First-principles data

Formula & Space group & System & Method & Remark & Result & experiment \\
\hline
orthorhombic lithium metagermanate & Cmc2$_{1}$ & - & HSE06 hybrid DFT & - & calculated least direct gap 5.75 eV & optical gap = 6.0 eV \\
NaCu7P16 & P1 & - & r2SCAN meta-GGA & - & volume 16.5 Å³/atom & - \\
cubic PtSnSe & P2$_{1}$3 & - & r2SCAN meta-GGA & - & density 10.34 g/cm³; energy above competing phases 7 meV/atom; cohesive energy 4.43 eV/atom & - \\
hexagonal BaGeTeO$_{6}$ & P$\bar{6}$c2 & - & evGW0 from r2SCAN & - & least direct gap by evGW0 6.49 eV & - \\
γ-molybdenum monocarbide & - & - & r2SCAN meta-GGA & - & density 8.67 g/cm³; energy above competing phases -59 meV/atom; cohesive energy 6.78 eV/atom; states at Fermi level 0.19 per eV per atom & density = 8.7 g/cm³ (γ, hexagonal) \\
monoclinic Ca$_{2}$NiWO$_{6}$(010) & P2$_{1}$/c & - & r2SCAN meta-GGA & with the H2O split & adsorption energy of H2O on a metal or metalloid ion -1.70 eV; adsorption energy of CO on a metal or metalloid ion less that of H2O 1.09 eV & - \\
Mg3CdZn12S16 & I-43m & - & evGW0 & - & calculated band gap 4.04 eV & - \\
Hg4CdSe5 & I-4m2 & - & r2SCAN+rVV10 & - & energy of the cheapest swap of two unlike atoms 0.01 eV & - \\
hexagonal LaRh$_{3}$Be$_{2}$ & P6/mmm & - & r2SCAN meta-GGA & - & calculated band gap 0.00 eV & - \\
wurtzite gallium nitride & - & - & r2SCAN meta-GGA & - & energy of formation -0.65 eV/atom & formation enthalpy = -37.7 kcal/mol (N2 equilibrium pressure) \\
V7Ga & Im-3m & - & r2SCAN meta-GGA & - & calculated band gap 0.00 eV & - \\
AuSi & Pnma & (201) surface & r2SCAN meta-GGA & - & work function 4.84 eV & - \\
SrNbO3 & Pnma & interstitial Si & r2SCAN meta-GGA & - & change of the cell's net moment with one Si atom added 0.00 μB & - \\
cubic Y$_{2}$HgTl & Fm$\bar{3}$m & - & r2SCAN meta-GGA & - & volume 26.2 Å³/atom & - \\
cubic Sc$_{2}$OsIr & Fm$\bar{3}$m & - & r2SCAN meta-GGA & - & volume 16.4 Å³/atom & - \\
SrCaI4 & P2/m & - & a hybrid's calculation of manganese's light (HSE06 ΔSCF on r2SCAN+U's structure, scaled to measurement) & - & energy of Mn²⁺'s emission 2.01 eV & - \\
SnNbO4 & Cm & interstitial Li & the study of a defect (r2SCAN, against HSE06's band edges) & - & defect's formation energy in mid-gap, under the growth that favours it 0.29 eV; interstitial's formation energy in mid-gap, from its element -2.05 eV & - \\
Ca5PbGe2 & I4/mcm & - & r2SCAN+rVV10 & - & net moment 0.00 μB/atom & - \\
hexagonal SrAg$_{2}$In$_{3}$ & P6/mmm & - & r2SCAN meta-GGA & - & energy of formation -0.32 eV/atom & - \\
V6Fe7 & R-3m & (11-20) surface & r2SCAN meta-GGA & - & surface energy 2.53 J/m2 & - \\
eulytite-type bismuth germanate & - & - & HSE06 with spin-orbit coupling & - & calculated band gap 4.48 eV & band gap = 4.1 eV (eulytite, 298 K, approximate) \\
orthorhombic sodium pentafluorotellurate(IV) & Pnma & - & r2SCAN meta-GGA & - & net moment 0.00 μB/atom & - \\
L21 Pd$_{2}$HfAl & - & - & r2SCAN meta-GGA & - & density 10.67 g/cm³; energy above competing phases -2 meV/atom; cohesive energy 5.37 eV/atom; states at Fermi level 0.55 per eV per atom & - \\
tetragonal Ag$_{2}$ZnSiTe$_{4}$ & I$\bar{4}$2m & - & HSE06+D3 & - & calculated band gap 1.10 eV & - \\
La5Sb3 & P63/mcm & - & r2SCAN meta-GGA & the magnetic order is undecided & largest atomic moment 0.30 μB; magnetisation 0.08 T; size of the spin polarisation at Fermi level 16 %; lead of parallel spins over the best other order 2 meV per magnetic atom & - \\
CuMnInSe3 & C2221 & - & r2SCAN+rVV10 & - & volume 24.3 Å³/atom & - \\
orthorhombic Cr$_{5}$B$_{6}$(081) & Cmmm & - & r2SCAN meta-GGA & - & work function 4.96 eV & - \\
rhombohedral Fe$_{4}$CoAl$_{2}$(01$\bar{1}$8) & R$\bar{3}$m & - & r2SCAN meta-GGA & - & work function 4.23 eV & - \\
HfNbC2 & R-3m & (10-14) surface & RPBE & - & adsorption energy of O by RPBE 0.24 eV & - \\
HfZr2N3 & P-3m1 & dilute Sn solute & r2SCAN meta-GGA & - & heat of solution of Sn 3.57 eV; heat of solution of Sn at saturation 3.57 eV; change of volume by one atom of Sn 3.5 Å³ & - \\
orthorhombic LaSi$_{2}$P$_{6}$ & Cmc2$_{1}$ & - & r2SCAN+rVV10 & - & density 3.39 g/cm³; energy above competing phases -18 meV/atom; cohesive energy 4.48 eV/atom & - \\
Tl2MgSnSe4 & I-42m & - & r2SCAN+rVV10 & - & bulk modulus 31 GPa & - \\